Computed values

Q: What does GGA-PBE give for fcc gold?
A: The volume is 18.2 Å³/atom.
Experimentally, it has a volume of 16.88 Å³/atom (293 K, diffraction).

Q: What does PBE+D3 give for SiGe3O8 (#71) (remark: doubtful: it includes the strain energy of another functional's geometry)?
A: The formation energy is -1.89 eV/atom.

Task: estimate the r²SCAN result for ThSbTe (#129).
Answer: density of states within about 0.2 eV of the Fermi level 0.439 states/eV per atom

Task: estimate the PBE+D3 result for the neutral point defect V_As (site 4 of 6) in InGa5As6 (#1) (24-atom host supercell, chemical potentials taken from the elemental phases) (remark: doubtful: it includes the strain energy of another functional's geometry).
Answer: formation energy 3.00 eV

Task: estimate the GGA-PBEsol result for the GaAl4As5 (100) surface (#44) (film 8.0 angstroms in thickness).
Answer: ionization energy 5.32 eV

Task: estimate the GGA-PBEsol result for In4AsPN2 (#111).
Answer: transverse speed of sound in a polycrystal 2.279 km/s and elastic Debye temperature 278.0 K

Task: estimate the GGA-PBE result for Sb substituting for S (next to 3 Cr and 1 Cu) in CuAlCr4S8 (I-4m2) (1 in 16).
Answer: lattice constant a 7.101 Å, lattice constant c 9.983 Å, mean distance from the doped site to its 4 nearest neighbours 2.595 Å and change in volume per atom 1.784 %

Task: estimate the GGA-PBEsol result for the B2 YCu (110) surface (film 4.8 angstroms in thickness).
Answer: computed band gap 0.00 eV
Experiment gives bulk YCu (B2 (CsCl type), Pm-3m) a band gap of 0 eV (a metal, no gap).